compound, space group, method, volume [Å³/atom], lab value
IrGa, "Pnma, #62", DFT-PBEsol, 15, IrGa (Pm-3m): volume 13.55 Å³/atom (diffraction)